{"compound": "Ag2CrO4", "space_group": "#63", "method": "HSEsol", "calculated minimum direct energy gap [eV]": 2.162}
{"compound": "Cd4SSeTe2", "space_group": "#6", "method": "PBE+D3", "remark": "doubtful: the gap is so narrow that the bands may be crossed or inverted", "calculated minimum direct energy gap [eV]": 0.101}
{"compound": "GaAl3N4", "space_group": "P3m1", "method": "GW (G0W0 from PBEsol)", "calculated minimum direct energy gap [eV]": 4.644, "experiment": "Al0.75Ga0.25N (alloy, wurtzite, P63mc): band gap 5.25 eV (film, 300 K, deep-UV photoluminescence)"}
{"compound": "As3Ga2In", "space_group": "#119", "system": "(001) in-plane biaxial strain of -0.8%", "method": "LAK", "calculated minimum direct energy gap [eV]": 1.002}
{"compound": "BaCaZr2O6", "space_group": "Amm2", "system": "on the lattice of BaCaTi2O6", "method": "DFT-PBE", "calculated minimum direct energy gap [eV]": 3.618}
{"compound": "wurtzite TeZn", "space_group": "#186", "method": "PBE+D3(BJ)", "calculated minimum direct energy gap [eV]": 1.320, "experiment": "TeZn (P63mc): band gap 2.3 eV (nanostructure, micro-photoluminescence of single nanowires at room temperature)"}
{"compound": "LaLuO3", "space_group": "#12", "method": "SCAN", "calculated minimum direct energy gap [eV]": 4.519, "experiment": "LaLuO3 (perovskite, Pnma): optical gap 5.6 eV"}
{"compound": "Li8SiGeO8", "space_group": "Amm2", "system": "-1.6% uniaxial strain along [010]", "method": "DFT-PBEsol", "calculated minimum direct energy gap [eV]": 4.658}
{"compound": "BaMg2P2", "space_group": "P-3m1", "system": "-1.2% biaxial strain in the (10-10) plane", "method": "GW (G0W0 from LDA)", "calculated minimum direct energy gap [eV]": 2.522}
{"compound": "ordered Hg0.125Zn0.875Te", "space_group": "#6", "system": "(010) in-plane biaxial strain of +1.5%", "method": "DFT-PBEsol", "calculated minimum direct energy gap [eV]": 0.601}
{"compound": "ordered Cd0.5Hg0.5Se", "space_group": "#115", "method": "PBEsol0", "calculated minimum direct energy gap [eV]": 1.215}
{"compound": "CsRbHfF6", "space_group": "P3m1", "system": "+3% uniaxial strain along [11-20]", "method": "DFT-PBE", "calculated minimum direct energy gap [eV]": 7.020}
{"compound": "GeSi5", "space_group": "#156", "method": "GW (G0W0 from PBE)", "calculated minimum direct energy gap [eV]": 1.950}
{"compound": "erniggliite (As2S6SnTl2)", "system": "(0001) in-plane biaxial strain of +1.2%", "method": "DFT-PBE", "calculated minimum direct energy gap [eV]": 1.033, "experiment": "unstrained As2S6SnTl2 (P-3): band gap 1.68 eV (powder, diffuse reflectance)"}
{"compound": "O9Pb3SnTi2", "space_group": "#99", "system": "(001) in-plane biaxial strain of -0.5%", "method": "DFT-PBEsol", "calculated minimum direct energy gap [eV]": 2.198}
{"compound": "anatase O2Ti", "system": "+3% equibiaxial strain in (100), other strain components zero", "method": "LDA+U", "calculated minimum direct energy gap [eV]": 2.825, "experiment": "unstrained O2Ti (anatase, I41/amd): smallest direct gap 3.5 eV"}
{"compound": "GaO6Sc3", "space_group": "#146", "system": "+2% equibiaxial strain in (0001), other strain components zero", "method": "hybrid DFT (HSE06)", "calculated minimum direct energy gap [eV]": 5.947}
{"compound": "hexagonal K3Sb", "system": "(0001) in-plane biaxial strain of +1%", "method": "mBJ", "calculated minimum direct energy gap [eV]": 1.699, "experiment": "K3Sb (hexagonal, Na3As type, P63/mmc): band gap 1.1 eV (n-type)"}
{"compound": "chalcopyrite MgP2Si", "space_group": "#122", "method": "HSE06@PBE", "calculated minimum direct energy gap [eV]": 1.932, "experiment": "band gap 2.2 eV"}
{"compound": "MgO3Zn2", "space_group": "#119", "system": "(001) in-plane biaxial strain of -2.4%", "method": "hybrid DFT (HSE06)", "calculated minimum direct energy gap [eV]": 3.163, "experiment": "MgO3Zn2 (alloy, P63mc): band gap 3.99 eV (film, optical transmission)"}
{"compound": "Lu2O7Si2", "space_group": "#227", "method": "MS2", "calculated minimum direct energy gap [eV]": 5.604, "experiment": "Lu2O7Si2 (C2/m): optical gap 7.15 eV (10 K, exciton peak in synchrotron VUV luminescence excitation)"}
{"compound": "Ba3TiO5", "space_group": "I4/mcm", "system": "at 16 GPa", "method": "DFT-PBEsol", "calculated minimum direct energy gap [eV]": 2.560}
{"compound": "Ge2NiPtTi2", "space_group": "#115", "method": "DFT-PBE", "calculated minimum direct energy gap [eV]": 0.637}
{"compound": "thenardite (Na2SO4)", "space_group": "Fddd", "method": "PBE0@PBE", "calculated minimum direct energy gap [eV]": 7.598}